DFT results

compound & symmetry & case & observed & functional & remark & result \\
\hline
cubic Al3Pd2Sn & Pn-3m & - & - & HSE06 & - & electronic density of states near the Fermi level (within about 0.4 eV) 0.303 states/eV per atom; G_Hill 39.10 GPa; Young's modulus E in the Hill approximation 105.4 GPa; highest Γ-point phonon frequency of the simulation cell 265.4 1/cm; polycrystalline Poisson's ratio ν (Hill average) 0.348; polycrystalline longitudinal sound velocity 5.197 km/s \\
scheelite scandium orthovanadate & - & - & - & HISS & - & softest optical mode frequency at q = 0 (negative if unstable) 194.9 1/cm \\
cubic AlCoLiV & F-43m & -1.2% biaxial strain in the (001) plane & - & B1WC & - & average volume per atom 11.2 Å3/atom \\
ThSi2-type YSi2 & I41/amd & +1% biaxial strain in the (001) plane & unstrained YSi2 (P6/mmm): volume 17.53 Å³/atom (diffraction) & rev-vdW-DF2 & - & average volume per atom 19.2 Å3/atom \\
tetragonal Ge2LaMnPd & I-4m2 & at 20 GPa & - & PBEsol+SOC & - & electronic density of states near the Fermi level (within about 0.2 eV) 0.780 states/eV per atom; maximum local spin moment 2.830 Bohr magnetons; max. abs. orbital moment on a single atom 0.005 Bohr magnetons \\
tetragonal CaLaRu2Sn2 & P4mm & +4.5% biaxial strain in the (001) plane, other dimensions held & - & HSE12s & - & electronic density of states near the Fermi level (within about 0.2 eV) 0.441 states/eV per atom; E_strain 60.50 meV/atom; average in-plane normal stress (+ tensile, − compressive) 8.098 GPa \\
orthorhombic CN3Nb2Ta2 & Amm2 & - & - & MACE-MPA-0 (machine-learned potential) & without LO-TO splitting & maximum zone-center phonon frequency (no LO-TO splitting) 575 1/cm \\
trigonal ordered Mg0.5Cd0.25Hg0.25Te & P3m1 & +2% biaxial strain in the (0001) plane, other dimensions held & - & HSE06 & without LO-TO splitting & maximum zone-center phonon frequency (no LO-TO splitting) 254 1/cm \\
trigonal CSi5 & P3m1 & +1.6% biaxial strain in the (0001) plane & - & GFN1-xTB (tight binding) & doubtful: so small a gap may close between the k-points & calculated energy band gap 0.07 eV \\
monoclinic ordered Cs0.5Rb0.5AuClF2 & Cm & - & - & r2SCAN & without LO-TO splitting & maximum zone-center phonon frequency (no LO-TO splitting) 585 1/cm \\
monoclinic In3La2ScTe6 & Cm & - & - & TM & - & reciprocal of the direction-averaged inverse hole effective mass 0.257 m_e \\
In5As2PSO2 & Pmm2 & - & - & LDA & - & average volume per atom 25.0 Å3/atom \\